Calculated properties

Formula	Space group	System	Theory	Remark	Result	observed
RaBaOSe	P4/nmm	-	DFT (r2SCAN)	-	atomic volume 31 Å3/atom	-
FeO2	I-42d, tetragonal	-	r2SCAN+U	-	magnetic moment 0.0 μB/atom	-
Li2MnSe2	R-3m	-	r2SCAN+rVV10	-	calculated band gap Eg 0.9 eV	-
orthorhombic CuGeO3	-	-	r2SCAN+rVV10	-	max. atomic moment 0.68 μB; saturation magnetisation μ_0M_s 0.00 T; lowest energy among non-FM spin configurations, referenced to FM -25 meV per magnetic atom	-
CaMgSi	P4/nmm	-	DFT (PBE)	-	atomic volume 23 Å3/atom	CaMgSi (Pnma): volume 22.93 Å³/atom (296 K, diffraction)
Pb3WO6	P21/c, monoclinic	-	DFT (r2SCAN)	-	atomic volume 15 Å3/atom	-
D022 TiAl3	-	(112) face	DFT (r2SCAN)	-	vacuum work function 4.2 eV	-
CsAlF4	I41/amd	-	hybrid DFT (HSE06)	-	atomic volume 23 Å3/atom	CsAlF4 (P-62m): volume 16.12 Å³/atom (diffraction)
AlF3	Im-3, cubic	-	DFT (r2SCAN)	-	density 3.16 g/cm3; formation energy ΔEcp relative to the most competing phases -3831 meV per atom; energy of cohesion 5.42 eV/atom	AlF3 (R-3c): density 3.197 g/cm³ (293 K), cohesive energy 2067.5 kJ/mol (298 K, standard enthalpy of atomisation)
Sr2FeO4	I4/mmm, tetragonal	-	r2SCAN+U	the magnetic order is undecided	max. atomic moment 3.48 μB; saturation magnetisation μ_0M_s 0.50 T; absolute DOS spin polarization at EF 100 %; lowest energy among non-FM spin configurations, referenced to FM 4 meV per magnetic atom	ordered moment 3.5 μB (for Fe, the largest in a cycloid that falls to 1.9 μB, at 1.8 K, by neutron diffraction, on a powder)
LuTl	Pm-3m	-	DFT (r2SCAN)	-	calculated band gap Eg 0.0 eV	-
KMgSb	P4/nmm, tetragonal	-	rev-vdW-DF2	-	magnetic moment 0.0 μB/atom	-
ZrCoP	Pnma, orthorhombic	-	DFT (PBE)	-	density 7.18 g/cm3; energy of cohesion 6.08 eV/atom; electronic DOS g(EF) 0.16 per eV per atom	-
CaCdSiS4	I-4, tetragonal	-	DFT (r2SCAN)	-	atomic volume 27 Å3/atom	-
CsKCd2F6	R32, rhombohedral	-	r2SCAN+rVV10	-	enthalpy of formation -2.7 eV/atom	-
VCoB2	Pnma	-	DFT (r2SCAN)	-	calculated band gap Eg 0.0 eV	-